HSEsol predicts that O3 Sr1 Ti1 [Amm2] has a calculated E_g of 3.41 eV. Experimentally, O3 Sr1 Ti1 (Pm-3m) has a band gap of 3.2 eV (298 K).
GGA-PBEsol predicts that Co6 Mn1 Pt1 [P4/mmm] (under uniaxial strain of +2% in the [110] direction, other dimensions fixed) (remark: doubtful) has a mean NN distance of 2.467 Å, a minimum distance from Mn to its nearest neighbors of 2.457 Å and a longest Mn bond length in the first coordination shell of 2.545 Å.
PET-OMAD-S (machine-learned potential) gives Ga1 Sb1 (lattice fixed to that of GaBi) an aggregate compressional wave velocity V_P of 3.532 km s⁻¹, a polycrystalline transverse sound velocity of 2.214 km s⁻¹ and a θ_D from elastic constants of 229.5 K. Experiment gives unstrained Ga1 Sb1 (F-43m) a longitudinal speed of sound of 4.3 km/s, a transverse speed of sound of 2.52 km/s and a Debye temperature of 266 K (referred to 0 K).
PET-MAD-S 1.6 (machine-learned potential) predicts that ordered In₀.₄Ga₀.₄Al₀.₂As [Imm2] (+2.4% (001) biaxial strain) has a volume of 25.6 Å^3/atom.
GGA-PBEsol gives Al1 Pd3 [Pm3̄m] a volume of 14.3 Å^3/atom.
GGA-PBE predicts that Al3 O6 Sc1 [R3] has an electron band mass of 2.63 mₑ.
GGA-PBEsol gives ordered In₀.₂₅Ga₀.₂₅Al₀.₅As₀.₂₅P₀.₅Sb₀.₂₅ [Pm] (+0.75% shear deformation between [001] and [010]) (remark: doubtful: the gap is so narrow that the bands may be inverted) a hole eff. mass (directional harmonic avg.) of 0.159 mₑ.
PBE+D3(BJ) gives zinc-blende CdSe a volume of 28.7 Å^3/atom. In experiments on CdSe (P63mc), the volume is 28.05 Å³/atom (diffraction).
GFN1-xTB (tight binding) predicts that In6GaAlN8 [P3m1] (-4.5% uniaxial strain along [0001]) has an E_strained − E_unstrained of 11.90 meV/atom and an axial stress under uniaxial loading (tensile positive) of -5.126 GPa.
HSE06@PBE gives K2CdSe2O6 [R-3m] a calculated E_g of 5.47 eV. In the lab, K2CdSe2O6 (R-3m) shows a band gap of 4.77 eV (powder, UV-vis diffuse reflectance).
r²SCAN predicts that rutile HfO₂ [P4₂/mnm] has a calculated lowest direct band-gap energy E_dir of 4.561 eV. In experiments on HfO2 (phase not stated), the smallest direct gap is 5.9 eV.
PET-MAD-S 1.6 (machine-learned potential) predicts that Os2 Zr1 [P6₃/mmc] (+2.4% (0001) biaxial strain) has a volume of 17.2 Å^3/atom. In the lab, unstrained Os2 Zr1 (P63/mmc) shows a volume of 16.57 Å³/atom (diffraction).
GGA-PBEsol gives ordered Mg₀.₂₅Zn₀.₇₅S₀.₇₅Te₀.₂₅ [P3m1] (-1.5% strain applied along the [112̄0] axis) (remark: without LO-TO splitting) a highest phonon wavenumber at q = 0 (without LO–TO splitting) of 365 1/cm.
LDA predicts that C1 Hf2 N4 Ti3 [C2/m] (+1% (100) biaxial strain) has an a-axis length of 9.678 Å, a b-axis length of 4.365 Å, a c lattice constant of 6.901 Å, a volumetric mass density of 9.165 g/cm^3, a mean NN distance of 2.137 Å and a minimum distance from N to its nearest neighbors of 2.099 Å.
GGA-PBEsol gives B2 C2 La1 [P4/mbm] (+1.5% strain applied along the [110] axis) a density of electronic states g(E) within roughly 0.2 eV on either side of the Fermi level of 0.196 states/eV per atom, an E_strained − E_unstrained of 3.129 meV/atom and an axial stress under uniaxial loading (tensile positive) of 6.270 GPa.
MACE-MPA-0 (machine-learned potential) predicts that Pb4HgSnTe6 [P-3m1] has a formation energy of -0.34 eV/atom.
HSE06@PBE gives K1 Sb1 Se2 [P2/c] (-4.5% (100) biaxial strain) a calculated E_g of 1.59 eV.
GGA-PBE predicts that Be1 Cd3 O4 [Cm] has a calculated E_g of 0.25 eV.
GGA-PBEsol gives O6 Pb1 Sc2 Sr1 [P4/mmm] (at 9 gigapascals) a volumetric change of -5.973 %.
GGA-PBE predicts that H1 Na1 O1 [P4/nmm] has a volumetric mass density of 1.494 g/cm^3, a mean NN distance of 1.429 Å, an a-axis length of 4.365 Å, a c lattice constant of 4.666 Å and a shortest distance between sodium and a neighbouring atom of 2.344 Å. In the lab, H1 Na1 O1 (Cmcm) shows a density of 2.03 g/cm³.
GGA-PBEsol predicts that TiWO5 [Amm2] (+1.2% biaxial strain in the (001) plane) has an a-axis length of 3.806 Å, a b-axis length of 3.847 Å, a c lattice constant of 12.58 Å, a volumetric mass density of 5.622 g/cm^3, a mean NN distance of 1.896 Å and a minimum distance from W to its nearest neighbors of 1.816 Å.
GGA-PBE gives IrCo2 [P3m1] (+1% uniaxial strain along [1-100]) a volume of 12.5 Å^3/atom.
rev-vdW-DF2 predicts that B20 MnSi has a formation energy of -0.46 eV/atom. Measurements on MnSi (P213) find a formation enthalpy of -60.2 kJ/mol.
rigid-ion Morse (force field) gives ordered Ge₀.₅Si₀.₅O₂ [Cmmm] (+1.2% strain applied along the [001] axis) a volume of 8.9 Å^3/atom.
PW91 predicts that MoAg [Cmmm] has a density of electronic states g(E) within roughly 0.2 eV on either side of the Fermi level of 0.735 states/eV per atom.
BLYP predicts that In2 Li1 Sn1 [Fm3̄m] has a density of electronic states g(E) within roughly 0.2 eV on either side of the Fermi level of 0.670 states/eV per atom.
GGA-PBE predicts that Co1 Cu1 Nb2 Sn2 [P3m1] (+4.5% strain applied along the [11̄00] axis) has a volume of 17.2 Å^3/atom.
HSE gives β-Ge₃N₄ (P63 starting geometry) a calculated E_g of 3.37 eV.
GGA-PBE gives InGaAlP3 [P3m1] (-1% biaxial strain in the (0001) plane) a calculated lowest direct band-gap energy E_dir of 1.324 eV.
GGA-PBEsol gives C4 V1 Zr3 [Pm3̄m] ((110) biaxial strain, ε_∥ = +2%, ε_⊥ = 0) a density of electronic states g(E) within roughly 0.2 eV on either side of the Fermi level of 0.358 states/eV per atom, an E_strained − E_unstrained of 16.54 meV/atom and a ⟨σ_∥⟩ (tension positive) of 10.97 GPa.
GGA-PBEsol gives SnIn [C2/m] a lowest optical-branch frequency at the BZ center (negative for an imaginary mode) of 27.80 1/cm.
MACE-MPA-0 (machine-learned potential) gives Cr1 Nb1 O2 S2 [Cmmm] a volume of 15.4 Å^3/atom.